First-principles data

crystal; symmetry; case; theory; cell volume per atom [Å³/atom]; expt.
VMoSi; P-62m; at 3 GPa; DFT (PBEsol); 13.7; -
trigonal NbCrC; #156; -; DFT (PBEsol); 11.7; -
AlInGa4P4As2; Cm; +1% biaxial strain in the (100) plane; DFT (PBEsol); 22.1; -
Tm2V2O7; Fd-3m; -; PBE+U; 11.5; -
PbSnTi2O6; P4/mmm; -; DFT (PBEsol); 12.0; -
tetragonal Sr2RuNbO6; #123; at p = 1.5 GPa; DFT (PBEsol); 12.3; -
rhombohedral CrPC; #166; -; rev-vdW-DF2; 10.9; -
orthorhombic SnSi5; #44; ε_biax = -2% in the (001) plane; GFN1-xTB (tight binding); 22.8; -
tetragonal BaPbHf2O6; #123; -; DFT (r2SCAN); 14.3; -
orthorhombic In6P5As; #21; -; SevenNet-0 (machine-learned potential); 26.8; -
BaCd2P2; P-3m1; +0.5% biaxial strain in the (11-20) plane; PET-OMAD-S+D3(BJ) (machine-learned potential); 23.8; -
Ni2Ge; P63/mmc; at 15 GPa; DFT (PBEsol); 10.7; -
HfTiS4; P2/m; -; PBE+D3(BJ); 19.8; -
cubic HfNiPb; #216; -; DFT (PBE); 20.1; -
trigonal Ge2SiC; #156; ε_biax = -1.5% in the (0001) plane; DFT (LDA); 15.7; -
orthorhombic Nb2O5 (niobium pentoxide); #59; -; DFT (PBE); 14.3; Nb2O5 (C2/c): volume = 11.91 Å³/atom (diffraction)